First-principles data

Compound & Symmetry & Functional & Mean atomic volume [Å³/atom] & measured \\
\hline
TiSi2 (titanium disilicide) & P2_1/m & GGA-PBEsol & 13.9 & TiSi2 (Fddd): volume 14.14 Å³/atom (diffraction) \\
PbSnSTe & P2_1/m & GGA-PBEsol & 28.2 & - \\